First-principles data

When α-cristobalite GeO2(001) (space group #92) (slab thickness = 5.5 Å) is calculated with DFT (PBEsol), the ionisation energy is 8.17 eV.

We ran r2SCAN meta-GGA on monoclinic Al2Ga2P3As (space group #8) and found that its frequency of the highest optical mode at Γ in the computed cell is 438.7 cm^-1 and its energy of mixing ΔE_mix (reference states: Ga4P3As and Al4P3As, both in space group Cm) is 6.647 meV atom⁻¹.

We ran rigid-ion Morse (force field) on monoclinic Ti2GeO6 (space group #5) (remark: doubtful) and found that its compression modulus is 89 GPa.

We ran DFT (PBE) on monoclinic ordered Hg0.25Zn0.75Se (space group #8) and found that its lattice constant a is 7.159 angstrom, its b lattice parameter is 4.137 angstrom, its c-axis lattice parameter is 13.66 angstrom, its density ρ is 5.848 g cm⁻³, its mean NN distance is 2.509 angstrom and its average bond length from Hg to its 4 closest atoms is 2.659 angstrom.

We ran SevenNet-l3i5+D3(BJ) (machine-learned potential) on tetragonal Ba2HfO4(001) (space group #139) (slab thickness = 20.4 Å) and found that its E_surf is 0.70 J m-2.

We ran PBE+D3 on a two-dimensional (2D) nanosheet of monoclinic Ge5SiP6 (space group #8) (1 ML) and found that its computed min. direct gap is 1.872 eV.

We ran PET-OMat-S+D3(BJ) (machine-learned potential) on tetragonal ordered In0.5Ga0.5N (space group #115) and found that its mean atomic volume is 13.5 Å3/atom.

When rhombohedral MgSnSb2 (space group #160) is calculated with DFT (PBEsol), the density of electronic states g(E) within roughly 0.2 eV on either side of the Fermi level is 0.170 states/eV per atom and the average Fermi velocity is 3.660 10⁵ m/s.

When hexagonal Pt2Si3(0001) (space group #194) (slab thickness = 18.2 Å) is calculated with rSCAN (remark: doubtful: it includes the strain energy of another functional's geometry), the E_surf is 1.22 J m-2.

We ran revPBE on rocksalt HfC(110) (space group #225) (slab thickness = 11.3 Å) (remark: doubtful) and found that its density of states at the Fermi energy is 0.305 states/eV per atom.

When Sb substituting for Ge in GeSiO4 (space group Cmmm) (1 in 4) is calculated with r2SCAN meta-GGA, the lattice constant a is 6.125 angstrom, the b lattice parameter is 6.252 angstrom, the c-axis lattice parameter is 2.839 angstrom, the mean dopant-site bond length (CN = 6) is 2.038 angstrom and the per-atom volume change ΔV/V0 is 5.987 %.

When Bi substituting for Sn in SnSi3CGe3 (space group Pmm2) (1 in 4) is calculated with DFT-LDA, the density of electronic states g(E) within roughly 0.4 eV on either side of the Fermi level is 0.162 states/eV per atom.

We ran DFT (PBEsol) on the (10-10) surface of hcp Pb (space group P63/mmc) (17.9 Å film) and found that its mean NN distance is 3.374 angstrom, its vertical distance between the film's topmost and bottommost nuclei is 15.30 angstrom and its closest atom–atom distance is 3.309 angstrom.

When L10 AgAu is calculated with MACE-MPA-0 (machine-learned potential), the VRH shear modulus G is 26.34 GPa, the Hill Young's modulus EH is 72.81 GPa and the ΔH_mix from the Fm-3m end members Ag and Au is -56.11 meV atom⁻¹.

We ran DFT (PBEsol) on a neutral Zn vacancy (V_Zn) (site 3 of 5) in trigonal CaZn5O6 (space group #156) (36-atom cell, chemical potentials of the pure elements) and found that its ΔEf is 5.66 eV.

We ran PBE0@PBE on the (100) surface of ZrO2 (space group P42/nmc) (5.4 Å film) and found that its computed min. direct gap is 5.149 eV. When ZrO2 (tetragonal, P42/nmc) is measured, the smallest direct gap is 5.87 eV (film, nanostructure, 5 nm layers in Al2O3 nanolaminate, Al2O3 absorption subtracted, optical transmission and reflection).

When rhombohedral Li2TaNbO6(11-20) (space group #148) (slab thickness = 10.3 Å) is calculated with DFT (PBEsol), the ionisation energy is 7.06 eV.

When a neutral Sn-on-Al antisite in CuAlSnO4 (space group Imma) (28-atom cell, from the pure elements) is calculated with DFT (PBE), the ΔEf is 3.98 eV.

When orthorhombic NaCd(010) (space group #59) (slab thickness = 13.1 Å) is calculated with DFT-LDA, the work function is 2.55 eV.

We ran MACE-MPA-0 (machine-learned potential) on rhombohedral PbSn(11-20) (space group #166) (slab thickness = 6.8 Å) and found that its E_surf is 0.24 J m-2.

We ran DFT-LDA on the (110) surface of chalcopyrite CuInS2 (space group I-42d) (7.8 Å film) and found that its computed min. direct gap is 0.682 eV. In experiments on bulk CuInS2 (chalcopyrite, I-42d), the band gap is 1.5 eV.

When monoclinic SnPtS4 (space group #10) is calculated with PBE0@PBE, the computed widest band gap in the vicinity of the Fermi level is 1.974 eV and the computed occupied-unoccupied gap is 1.974 eV.

When a F substitutional on N (F_N) (next to 3 Ti and 3 Zr) in rhombohedral Zr2Ti2CN3 (space group #166) (1/12 substitution) is calculated with DFT-LDA (remark: doubtful: it includes the strain energy of another functional's geometry), the ΔE_sub is 0.00 eV.

When orthorhombic ordered Sn0.25Si0.75(100) (space group #51) (4.0 Å layer with hydrogen surface passivation) is calculated with PET-OMAD-S (machine-learned potential), the γ (relative to bulk and molecular H2) is 0.180 J m-2.

When rhombohedral NaLiTaNbO6 (space group #146) is calculated with MS2, the electron effective mass m* is 1.27 m_e.

When rhombohedral Hf2ZrCN (space group #160) is calculated with DFT (PBE), the formation energy per atom is -1.15 eV/atom.

We ran DFT (PBEsol) on hexagonal NbMoN2 (space group #187) and found that its C13 is 213.4 GPa, its C33 is 641.9 GPa and its C44 is 115.0 GPa.

We ran PET-OMAD-S (machine-learned potential) on hcp Hf(10-10) (slab thickness = 5.5 Å) and found that its E_surf is 1.76 J m-2.

When hexagonal BN (space group #187) is calculated with HSE06@PBE, the computed bandgap energy is 5.63 eV. Experiment gives it an optical gap of 6.04 eV (deep-UV cryogenic micro-photoluminescence of the exciton).

When orthorhombic ordered Ta0.5Nb0.5(010) (space group #67) (slab thickness = 9.4 Å) is calculated with DFT (PBE), the computed bandgap energy is 0.00 eV.

When Pt3PdSi4 (space group P21/m) is calculated with DFT (PBEsol), the mean atomic volume is 14.8 Å3/atom.

We ran r2SCAN+D4 on rhombohedral HgMgSeTe(11-20) (space group #160) (slab thickness = 13.5 Å) and found that its ionisation energy is 5.51 eV.